Calculated properties

Task: estimate the PBEsol result for Al₂BAs₃ [I-4m2].
Answer: ρ 4.083 g/cm^3, mean NN distance 2.301 Å, cell length a 3.764 Å, c-axis length 16.62 Å and ⟨d⟩ from the As site to its 4 NNs 2.342 Å

Task: estimate the PBEsol result for AgNiAl₃ [P3m1].
Answer: ρ 5.373 g/cm^3, mean NN distance 2.473 Å, cell length a 4.166 Å, c-axis length 5.089 Å and ⟨d⟩ from the Ag site to its 11 NNs 2.696 Å

Q: What does GW (G0W0 from PBE) give for CaCdC₂O₆ [R-3]?
A: The theoretical band gap is 6.0 eV.

Q: What does PBEsol give for layered LiCoO2 [R-3m] (at 15 GPa)?
A: The cell length a is 2.761 Å, the c-axis length is 13.23 Å, the ρ is 5.582 g/cm^3, the mean NN distance is 1.911 Å, the shortest Co nearest-neighbour distance is 1.881 Å and the distance from Co to its farthest first-shell neighbor is 1.881 Å.
As measured, LiCoO2 (R-3m) at ambient pressure has a density of 5.1 g/cm³. As measured, LiCoO2 (hexagonal layered, R-3m) at ambient pressure has a = 2.805, c = 14.06 Å.

Task: estimate the r²SCAN result for NaAlGe [P4/nmm].
Answer: formation energy per atom -0.3 eV/atom

Q: What does LDA give for zinc-blende aluminum antimonide (external pressure of 6 GPa)?
A: The modulus of rigidity (Hill average) is 29.98 GPa, the VRH Young's modulus is 80.12 GPa, the elastic stiffness constant C11 is 107.6 GPa, the elastic stiffness constant C12 is 68.33 GPa and the elastic stiffness constant C44 is 39.83 GPa.
Experiment gives AlSb (F-43m) at ambient pressure a shear modulus of 31.9 GPa, a Young's modulus of 83 GPa (polycrystal, 298 K) and a C12 of 44.2 GPa (300 K). Experiment gives AlSb (cubic ZnS structure, F-43m) at ambient pressure a C44 of 41.6 GPa. Experiment gives AlSb (sphalerite, F-43m) at ambient pressure a C11 of 89.39 GPa (300 K, ultrasonic wave propagation).

Task: estimate the PBE+D4 result for hcp Cd [P63/mmc] (at 1 GPa).
Answer: lowest ω_opt(Γ) (< 0 if imaginary) 44.25 cm^-1

Task: estimate the PBEsol result for Si₂CSn [Fmm2] (ε_[001] = -1%, uniaxial).
Answer: modulus of rigidity (Hill average) 51.97 GPa, VRH Young's modulus 133.2 GPa, elastic strain energy 0.811 meV/atom, σ (uniaxial, tension positive) -1.385 GPa, Poisson's ratio from the Hill-averaged bulk and shear moduli 0.282 and longitudinal acoustic velocity (polycrystalline average) 6.381 km s⁻¹

Q: What does PBEsol give for BN [F-43m] (at 6 GPa)?
A: The electron effective mass m* is 0.38 m0.

Task: estimate the PBEsol result for Al₂NP [R-3m].
Answer: formation energy per atom -0.5 eV/atom

Task: estimate the PBEsol result for YCdGe [P6₃/mmc].
Answer: lowest ω_opt(Γ) (< 0 if imaginary) 33.49 cm^-1

Task: estimate the PBEsol result for Si2N2O [Cmc21] (at 12 GPa).
Answer: compression modulus 102 GPa

Q: What does HSE06@PBE give for alpha-quartz silicon dioxide [P3₁21] (under biaxial strain of +2% in the (0001) plane)?
A: The theoretical E_g (direct) is 7.877 eV.
Experiment gives unstrained SiO2 (P42/mnm) an optical gap of 8.75 eV (single crystal, 290 K, optical absorption threshold).

Q: What does PBEsol+D3(BJ) give for CsAu [Pm-3m] (+1% biaxial strain in the (001) plane)?
A: The V/N is 33 Å³/atom.
Experimentally, unstrained CsAu (Pm-3m) has a volume of 38.60 Å³/atom (293 K, diffraction).

Q: What does PBEsol give for rock-salt SrTe [Fm-3m] (remark: without LO-TO splitting)?
A: The highest optical phonon frequency at Γ is 120 cm^-1.

Q: What does PET-OMAD-S (machine-learned potential) give for RuAl2 [Fddd]?
A: The V/N is 14 Å³/atom.

Task: estimate the PBEsol result for purple plague (AuAl₂) [Fm-3m] (under biaxial strain of -0.8% in the (110) plane).
Answer: V/N 18 Å³/atom
In experiments on unstrained AuAl2 (Fm-3m), the volume is 18.00 Å³/atom (diffraction).

Q: What does PBE give for B1 magnesium selenide (ε_[110] = -1.5%, uniaxial)?
A: The hole eff. mass (directional harmonic avg.) is 0.354 m0, the elastic strain energy is 1.663 meV/atom and the σ (uniaxial, tension positive) is -1.685 GPa.

Q: What does PBE give for Ca₂SeS [P4/mmm]?
A: The hole eff. mass (directional harmonic avg.) is 0.430 m0.

Q: What does PBEsol give for AlB2-type zirconium diboride?
A: The cell length a is 3.155 Å, the c-axis length is 3.506 Å, the ρ is 6.199 g/cm^3 and the mean NN distance is 2.057 Å.
As measured, ZrB2 (P6/mmm) has a = 3.167, c = 3.531 Å (AlB2-type hexagonal (C32), ceramic, X-ray diffraction) and a density of 6.1 g/cm³ (theoretical density).

Task: estimate the PBEsol result for hcp scandium [P6₃/mmc] (remark: without LO-TO splitting).
Answer: highest optical phonon frequency at Γ 236 cm^-1
When it is measured, the highest zone-centre phonon is 230.5 cm⁻¹ (inelastic neutron scattering).

Q: What does PBEsol give for cubic mercuric telluride [F-43m] (external pressure of 6 GPa) (remark: without LO-TO splitting)?
A: The highest optical phonon frequency at Γ is 139 cm^-1.
When HgTe (zinc blende, F-43m) is measured, the highest zone-centre phonon is 116 cm⁻¹ (film, 1.5 K, resonant Raman scattering).

Q: What does r²SCAN give for rock-salt NbC [Fm-3m]?
A: The V/N is 11 Å³/atom.
Experiment gives NbC (Fm-3m) a volume of 11.16 Å³/atom (diffraction).

Q: What does PET-OMAD-S (machine-learned potential) give for Al₂PSb [R3m]?
A: The modulus of rigidity (Hill average) is 30.37 GPa, the VRH Young's modulus is 78.60 GPa, the elastic stiffness constant C11 is 105.6 GPa, the elastic stiffness constant C12 is 41.38 GPa, the elastic stiffness constant C13 is 39.77 GPa and the elastic stiffness constant C33 is 119.9 GPa.